First-principles data

## tetragonal ScCu2Zn (P4/mmm, #123), ordered, space group P4/mmm, 67% unlike pairs
r2SCAN results
density of states within about 0.4 eV of the Fermi energy: 0.638 states/eV per atom
energy relative to the ordered Fm-3m structure: 160.8 meV per atom

## tetragonal La2MoO6 (I-42m, #121), 3 GPa
HSE06 results
theoretical direct band gap: 5.060 eV
50th-percentile optical transition energy: 9.507 eV
measured: La2MoO6 (I-42m) at ambient pressure: band gap = 3.65 eV (powder, absorption edge from reflection spectrum)

## SrSn3Ti4O12 (Amm2), at 16 GPa
r2SCAN results
atomic volume: 11 Å³ per atom

## HfTi2N3 (P21/m)
LDA results
atomic volume: 10 Å³ per atom

## orthorhombic CdZnSnO4 (Pmma, #51), uniaxially strained by -1% along [001]
PBEsol results
theoretical direct band gap: 0.611 eV

## orthorhombic Ag2PdO2 (Immm, #71), -2% (010) biaxial strain
HSE06 results
theoretical direct band gap: 2.144 eV

## MgHg4S2Se3 (R3m), -2.25% biaxial strain in the (0001) plane
r2SCAN results
lattice constant a: 4.171 angstrom
c: 53.40 angstrom
density: 6.983 g/cm^3
average nearest-neighbor distance: 2.568 angstrom
distance from sulfur to the closest atom in its first coordination shell: 2.498 angstrom
first-shell S bond distance (max.): 2.569 angstrom

## rhombohedral Na2Mn3Cl8 (R-3m, #166), ++− spin pattern
PBEsol results
average nearest-neighbor distance: 2.551 angstrom

## orthorhombic MgCrCo2B4 (Pmmm, #47)
SevenNet-0 (machine-learned potential) results
Hill shear modulus: 85.23 GPa
aggregate Young's modulus Y (VRH): 228.6 GPa
Poisson's ratio ν_H in the Hill approximation: 0.341
polycrystalline longitudinal sound velocity: 7.929 km s⁻¹
S-wave velocity of the polycrystalline material: 3.892 km s⁻¹
θ_D from elastic constants: 631.3 K

## tetragonal Lu6Cu2ZnAg3 (I4mm, #107)
PBEsol results
density: 10.66 g/cm^3
average nearest-neighbor distance: 2.950 angstrom
lattice constant a: 4.832 angstrom
c: 20.90 angstrom
average distance from the Lu site to its first coordination shell: 3.126 angstrom

## tetragonal Cs3RhO4 (I4/mmm, #139)
SCAN results
remark: doubtful: the run may have ended in a false, metastable or unconverged electronic or spin state
magnetic moment: 0.0 μ_B/atom

## rhombohedral Co3CuAl3 (R3m, #160), +3% [0001] uniaxial strain, lateral dimensions fixed
HSE06 results
magnetic moment: 0.7 μ_B/atom

## triclinic Cr3As2O8 (P-1, #2)
PBEsol results
remark: not the ground state
m_e*: 0.56 m_0

## trigonal Zr2TiS6 (P-31c, #163)
HSE06 results
remark: doubtful: it includes the strain energy of another functional's geometry
energy measured from that of the P-31m ordering with an unlike-pair fraction of 67%: -0.255 meV per atom

## tetragonal NaLaSi2O6 (P4/mmm, #123)
SevenNet-l3i5 (machine-learned potential) results
remark: without LO-TO splitting
top zone-centre optical mode: 893 cm⁻¹

## monoclinic MnSnS4 (P2/m, #10), spin-polarized, FM
LDA results
density of states within about 0.4 eV of the Fermi energy: 0.272 states/eV per atom
electron spin polarization in an energy window around E_F: -14.75 %
largest atomic spin magnetic moment: 2.826 μ_B

## orthorhombic CrFCl2 (Immm, #71), +2% (001) biaxial strain
TASK results
theoretical E_gap: 1.4 eV

## B1 aluminum nitride
SCAN+rVV10 results
atomic volume: 8 Å³ per atom
measured: AlN (P63mc): volume = 10.43 Å³/atom (diffraction)

## trigonal Pt2Al3 (P-3m1, #164)
PBEsol results
lowest Γ-point phonon frequency excluding acoustic modes (imaginary reported as negative): 111.3 cm⁻¹

## CoPd (R-3m), at 6 GPa
PBEsol results
atomic volume: 12 Å³ per atom

## hcp Pd (P63/mmc)
WC results
density of states within about 0.2 eV of the Fermi energy: 2.380 states/eV per atom
⟨v_F⟩: 2.497 10⁵ m/s
E − E_bcc: -16.10 meV per atom

## Hf2Ni2Zn3 (C2/m)
MACE-MPA-0 (machine-learned potential) results
Hill shear modulus: 55.93 GPa
aggregate Young's modulus Y (VRH): 146.6 GPa
Poisson's ratio ν_H in the Hill approximation: 0.310
polycrystalline longitudinal sound velocity: 4.416 km s⁻¹
S-wave velocity of the polycrystalline material: 2.315 km s⁻¹
θ_D from elastic constants: 310.9 K

## monoclinic Zr4Si5Ge3 (Cm, #8)
rMS-RPBEl results
remark: doubtful: it includes the strain energy of another functional's geometry
formation enthalpy: -0.6 eV per atom

## tetragonal Ba5Bi2O2 (P4/mmm, #123)
PBEsol results
Hill shear modulus: 15.62 GPa
aggregate Young's modulus Y (VRH): 41.44 GPa
elastic tensor component C11: 55.72 GPa
elastic tensor component C12: 45.39 GPa
elastic tensor component C13: 22.09 GPa
elastic tensor component C33: 68.08 GPa

## hexagonal SrPdO3 (P6_3/mmc, #194)
WC results
hole effective mass m_h* harmonically averaged over directions: 2.083 m_0

## trigonal Cd2Mg6S5Te3 (P3m1, #156), -1% (0001) biaxial strain
r²SCAN+rVV10 results
m_e*: 0.28 m_0

## rhombohedral FeZnPb2O6 (R3, #146)
PBEsol results
atomic volume: 12 Å³ per atom

## K2NiF4-type rubidium tetrafluorozincate (I4/mmm, #139)
GW (G₀W₀@HSE06) results
theoretical direct band gap: 9.813 eV

## orthorhombic Cr3Fe3Ga2 (Pmmm, #47)
r2SCAN results
remark: doubtful
magnetic moment: 1.1 μ_B/atom

## tetragonal W3Pd2 (I4/mmm, #139)
PBEsol results
density of states within about 0.2 eV of the Fermi energy: 0.744 states/eV per atom

## YAg2In2 (I4/mmm)
PET-MAD-S 1.6 (machine-learned potential) results
remark: without LO-TO splitting
top zone-centre optical mode: 211 cm⁻¹

## tetragonal Ni5Co2Sn (I4/mmm, #139)
MACE-MPA-0 (machine-learned potential) results
Hill shear modulus: 84.33 GPa
aggregate Young's modulus Y (VRH): 219.2 GPa
elastic tensor component C11: 265.3 GPa
elastic tensor component C12: 143.8 GPa
elastic tensor component C13: 141.1 GPa
elastic tensor component C33: 260.8 GPa